Calculated properties

Formula; Space group; System; Method; Remark; Highest zone-center phonon [cm⁻¹]; experiment
BaLiAs; P-6m2; (0001) in-plane biaxial strain of +2.4%; SevenNet-l3i5 (machine-learned potential); without LO-TO splitting; 284; -
Bi3Na; Pm-3m; -; DFT (PBEsol); without LO-TO splitting; 139; -
indium orthovanadate-I; -; -; DFT (PBEsol); without LO-TO splitting; 967; InVO4 (Cmcm): highest zone-centre phonon 918 cm⁻¹ (Raman)
Ga2In2SSe3; P3m1; -; MACE-MPA-0+D3(BJ) (machine-learned potential); without LO-TO splitting; 292; -
Mo3ZrCr4N8; Cm; -; PET-OMat-S (machine-learned potential); without LO-TO splitting; 659; -
platinum(IV) selenide; -; sheet, in-plane εxx = εyy = -1.5%; GFN1-xTB (tight binding); without LO-TO splitting; 222; -
Zn2SSe; P3m1; (0001) in-plane biaxial strain of +3%; DFT (PBE); without LO-TO splitting; 280; -
Cd3Zn3TeS2Se3; P31m; -; PET-OMat-S (machine-learned potential); without LO-TO splitting; 279; -
InAgAsCl; P3m1; -; DFT-LDA; without LO-TO splitting; 244; -
AlIn5P6; P-4m2; -; GFN1-xTB (tight binding); without LO-TO splitting; 365; -
AlGa2InAs4; P-4m2; uniaxially strained by -2.4% along [100]; PET-OMAD-S+D3(BJ) (machine-learned potential); without LO-TO splitting; 379; -
tungsten(IV) sulfide; -; sheet, uniaxial ΔL/L0 = +2% along the in-plane direction orthogonal to a shortest lattice vector; Stillinger-Weber (force field); without LO-TO splitting; 486; -
2H-gold; -; applied [1-100]–[0001] shear of +3.6%; DFT (PBE); without LO-TO splitting; 131; -
h-magnesium monoxide; P6_3/mmc; initially P63/mmc; DFT-LDA; without LO-TO splitting; 558; MgO (rocksalt, Fm-3m): highest zone-centre phonon 396 cm⁻¹ (single crystal, 300 K, infrared spectroscopic ellipsometry)
ZnMgO2; Pmn2_1; uniaxially strained by -0.8% along [001]; DFT (PBE); without LO-TO splitting; 601; -
BAlAsBi; P3m1; on the lattice of BAlAsSb; SevenNet-l3i5 (machine-learned potential); without LO-TO splitting; 600; -
Cd3SSe2; I-4m2; -; DFT (PBEsol); without LO-TO splitting; 258; -
AgLaO2; R-3m; uniaxially strained by +2% along [0001]; PET-OMAD-S (machine-learned potential); without LO-TO splitting; 542; -
TiAsCl; P3m1; (0001) in-plane biaxial strain of -0.5%; PET-OMAD-S+D3(BJ) (machine-learned potential); without LO-TO splitting; 310; -
Ru2CeSi2; I4/mmm; -; DFT (PBE); without LO-TO splitting; 385; -
lutetium orthotantalate; Pmn2_1; -; SevenNet-l3i5 (machine-learned potential); without LO-TO splitting; 938; -
BiBPAs; R3m; -; DFT (PBEsol); without LO-TO splitting; 581; -
AgAl5Se8; F-43m; -; MACE-MPA-0+D3(BJ) (machine-learned potential); without LO-TO splitting; 363; -
filled skutterudite Ru4CeP12; -; -; MACE-MPA-0 (machine-learned potential); without LO-TO splitting; 411; -